AM05 run on K2PbHfTe4 (space group No. 10) (remark: without LO-TO splitting) finished: highest Γ-point phonon frequency = 146 cm-1
PET-OMAD-S (machine-learned potential) run on Ge5SSe2Te2 (space group R3m) (remark: without LO-TO splitting) finished: highest Γ-point phonon frequency = 230 cm-1
PET-OMAD-S (machine-learned potential) run on Ti5Cu3 (space group No. 229) (remark: without LO-TO splitting) finished: highest Γ-point phonon frequency = 241 cm-1
r²SCAN+D3(BJ) run on γ-GaSe, +4.5% [11-20]/[1-100] shear strain (remark: without LO-TO splitting) finished: highest Γ-point phonon frequency = 310 cm-1; vs lab value: unstrained GaSe (γ, R3m): highest zone-centre phonon = 307.4 cm⁻¹ (single crystal, 298 K, A1 mode, Raman scattering)
DFT-PBEsol run on zircon-type LuVO4, uniaxially strained by -1% along [110] (remark: without LO-TO splitting) finished: highest Γ-point phonon frequency = 908 cm-1; vs lab value: unstrained LuVO4 (I41/amd): highest zone-centre phonon = 899 cm⁻¹ (Raman)
DFT-PBEsol run on NbPt2Ni (space group No. 119) (remark: without LO-TO splitting) finished: highest Γ-point phonon frequency = 199 cm-1
DFT-PBEsol run on LaWN3 (space group No. 26), at the lattice parameters of YWN3 (remark: without LO-TO splitting) finished: highest Γ-point phonon frequency = 960 cm-1
PET-OMAD-S+D3(BJ) (machine-learned potential) run on Sr2TeI2 (space group No. 164) (remark: without LO-TO splitting) finished: highest Γ-point phonon frequency = 158 cm-1